Computed values

With DFT-PBEsol, we obtain for AgCl6InLi2 (R3) an elastic stiffness c13 of 22.78 GPa, an elastic stiffness c33 of 49.71 GPa, an elastic stiffness c44 of 8.18 GPa, a Poisson's ratio (Hill) of 0.357, a polycrystalline longitudinal sound velocity of 3.610 km s⁻¹ and a polycrystalline shear wave velocity of 1.703 km s⁻¹.

With DFT-HSE06, we obtain for Hf2N2TiZr (Amm2) a computed bandgap of 0.00 eV.

Calculations on BaNa2O4Sn (I-42m) with DFT-PBEsol yield a V/N of 15.8 Å^3/atom.

Calculations on Hf3Sb4Y4Zr (C2/m) with DFT-r2SCAN yield a computed bandgap of 0.00 eV.

With DFT-HSE06, we obtain for Nb3Zn (Pm-3m) a lowest ω_opt(Γ) (< 0 if imaginary) of 183.7 cm⁻¹.

Calculations on AsNSr6 (C2/m) (-3% uniaxial strain along [100]) with DFT-HSE06 yield a computed bandgap of 0.00 eV.

With WC, we obtain for Pd2Ti (I4/mmm) (remark: without LO-TO splitting) a top zone-centre optical mode of 207 cm⁻¹.

With r²SCAN0, we obtain for Pb7S2Se2Te3 (C2/m) a computed minimum direct band gap of 1.595 eV.

Calculations on Cu3Ti (Pm-3m) (on the lattice of TiPd3) with DFT (LDA) yield a lowest ω_opt(Γ) (< 0 if imaginary) of 86.86 cm⁻¹.

With DFT-r2SCAN, we obtain for Al4BInP6 (P3m1) a D_calc of 2.909 g/cm3, a mean nearest-neighbor separation of 2.290 Å, an a of 3.827 Å, a c of 18.88 Å and an avg. 1NN shell distance (P site) of 2.337 Å.

In experiments on BMg3N3 (P63/mmc) at ambient pressure, the volume is 12.46 Å³/atom (diffraction). With r²SCAN+D3(BJ), we obtain for BMg3N3 (P6_3/m) (at 9 GPa) a V/N of 9.4 Å^3/atom.

Calculations on As2Cd3O8 (P-1) with DFT-PBEsol yield an electron band mass of 0.29 m_0.

Measurements on Cu2ZnSnSe4 (I-4) find a = 5.68, c = 11.36 Å and a density of 5.67 g/cm³. Calculations on kesterite Cu2ZnSnSe4 (I-4) with DFT-r2SCAN yield an a of 5.699 Å, a c of 11.38 Å, a D_calc of 5.633 g/cm3 and a mean nearest-neighbor separation of 2.440 Å.

Calculations on MgZrCuZn (F-43m) with DFT-PBEsol yield a ΔH_f of -0.21 eV atom⁻¹.

Calculations on KNaO (P4/nmm) with DFT-PBEsol yield a computed bandgap of 2.35 eV.

Calculations on Al5Hf (Cmmm) (+2% uniaxial strain along [001], other dimensions held) with DFT-PBEsol (remark: without LO-TO splitting) yield a top zone-centre optical mode of 308 cm⁻¹.